Simulation summary

r2SCAN meta-GGA predicts that ordered Ba0.4Sr0.6O (P-3m1, #164) has an E_f of -2.87 eV/atom.
PBEsol+DMFT at 600 K with a fixed double counting, paramagnetic gives YFe2SiC (Cmcm, #63) (double counting: fixed, bands: pbesol, kelvin: 600) a charge gap of the paramagnetic DMFT solution of 0.0 eV, a DMFT quasiparticle mass enhancement m*/mb of 1.50, a linear specific-heat coefficient γ (DMFT, per f.u.) of 17.9 mJ/(mol K²), a largest long-time local moment (z component, paramagnetic DMFT) of 0.40 μB and a largest DMFT instantaneous local moment m_inst along the spin quantisation axis of 1.75 μB. Measurements on YFe2SiC (Cmcm) find a band gap of 0 eV (a metal, no gap).
r2SCAN meta-GGA predicts that Ta2ReSi(111) (P4_2/nbc, #133) has an E_vac − EF of 4.40 eV.
the learned potential PET-OMATPES, at its own relaxed structure and not DFT's predicts that YNi2F7 (P212121) has a V0 (MLIP-relaxed structure) of 11.35 Å^3/atom, a formation energy from a machine learning potential at its own optimized geometries of -3.065 eV/atom and a MLIP energy above competing phases (MLIP-relaxed structures) of 85 meV atom⁻¹.
GGA-PBEsol predicts that BaSn2 (P-3m1) has a V/N of 34.4 Å^3/atom. When it is measured, the volume is 34.65 Å³/atom (293 K, diffraction).
r2SCAN+U predicts that BaLaMnF7 (P2_1/c, #14) has a density ρ of 5.31 g/cc and an E_compound − E_competing phases of 18 meV atom⁻¹.
the RPA on the volume (on r2SCAN's orbitals) gives α-B2O3 (P3_121, #152) a V_RPA of 9.06 Å^3/atom. When it is measured, the volume is 9.05 Å³/atom (diffraction).
r2SCAN+U predicts that MnGeO4(100) (I4_1md, #109) has an E_vac − E_VBM of 7.48 eV.
HSE06 hybrid DFT gives Pr5As2O10Cl (C2/m, #12) (remark: 4f levels left out) a calculated Eg^dir of 4.52 eV.
r2SCAN meta-GGA gives the (010) surface of RuReO4 (Pnc2) a surface energy per unit area of 1.81 J/m^2.
r2SCAN meta-GGA predicts that NaTaWN4 (Pm, #6) has a V/N of 13.3 Å^3/atom.
r2SCAN+U predicts that Sm2CuO4 (Cmce, #64) has a modulus of rigidity of 59 GPa and an E-modulus of 154 GPa.
r2SCAN meta-GGA predicts that Ba3IrO6 (R-3) has an E_f of -2.21 eV/atom.
r2SCAN meta-GGA predicts that Zr2Zn2Sn (Cmmm, #65) has a calculated bandgap of 0.00 eV.
r2SCAN meta-GGA predicts that W7Ge3 (P4/mmm) has an E_f of 0.22 eV/atom.
r2SCAN meta-GGA predicts that W2SiO6 (P2_1/c, #14) has an E_f of -2.33 eV/atom.
r2SCAN meta-GGA gives W3In (Cmcm, #63) a density ρ of 14.92 g/cc, an E_compound − E_competing phases of 44 meV atom⁻¹, an atomisation energy per atom of 6.53 eV/atom and a DOS(EF) of 0.42 per eV per atom.
r2SCAN meta-GGA predicts that Al4Si3 (P-4m2, #115) has an E_f of 0.03 eV/atom.
r2SCAN+rVV10 predicts that CoRhBi (Cmcm, #63) has an incompressibility of 130 GPa.
r2SCAN+rVV10 predicts that Cr3OsO6F2 (Immm, #71) has a total magnetic moment per atom of 0.50 μ_B/atom.
r2SCAN meta-GGA gives CaCdSe2 (Pnma, #62) a V/N of 29.5 Å^3/atom.
r2SCAN+U predicts that MnCrO3 (Cc, #9) has a V/N of 10.0 Å^3/atom.
r2SCAN meta-GGA gives PdNbO4 (P2/c, #13) a V/N of 11.7 Å^3/atom.
r2SCAN meta-GGA gives GeTaO4 (Cmcm) a calculated bandgap of 3.51 eV.